Computed values

Q: What does DFT (PBE) give for Zn4SSe2Te (No. 82) (+0.75% uniaxial strain along [100])?
A: The c lattice constant is 11.50 Å, the ρ is 4.982 g cm⁻³, the mean nearest-neighbor separation is 2.450 Å, the shortest Te–neighbor distance in the first coordination shell is 2.627 Å, the maximum first-shell bond length around tellurium is 2.628 Å and the average strain perpendicular to the loading direction is -0.268 %.

Task: estimate the DFT (PBE) result for lead tin titanium oxide (Pb2SnTiO6) (No. 99) (remark: doubtful).
Answer: c lattice constant 4.327 Å

Q: What does DFT (r2SCAN) give for the W-Ta compound W7Ta (No. 12) (remark: doubtful: the k-mesh, or the interpolation on it, may be too coarse)?
A: The c lattice constant is 5.500 Å.

Task: estimate the r2SCAN+D3(BJ) result for HfS2 (P63mc) (remark: doubtful).
Answer: c lattice constant 11.85 Å

Task: estimate the DFT (r2SCAN) result for Ba3Si6N2O12 (No. 147) (-2% uniaxial strain along [1-100]).
Answer: c lattice constant 6.515 Å, ρ 4.220 g cm⁻³, mean nearest-neighbor separation 1.771 Å, shortest Si–neighbor distance in the first coordination shell 1.588 Å, maximum first-shell bond length around silicon 1.731 Å and average strain perpendicular to the loading direction 0.588 %
Measurements on unstrained Ba3Si6N2O12 (P-3) find a = 7.505, c = 6.47 Å.

Q: What does DFT (PBE) give for molybdenum zirconium nitride (MoZrN2) (No. 187) (remark: doubtful)?
A: The c lattice constant is 5.646 Å.

Q: What does r2SCAN+rVV10 give for tin mercury selenide (SnHgSe2) (No. 187) (remark: doubtful)?
A: The c lattice constant is 18.00 Å.

Q: What does DFT (PBEsol) give for the La-Ti-Al compound LaTiAl4 (No. 191) (+4.5% uniaxial strain along [11-20])?
A: The c lattice constant is 6.789 Å, the ρ is 4.061 g cm⁻³, the mean nearest-neighbor separation is 2.735 Å, the shortest Al–neighbor distance in the first coordination shell is 2.575 Å, the maximum first-shell bond length around aluminum is 3.307 Å and the average strain perpendicular to the loading direction is -1.093 %.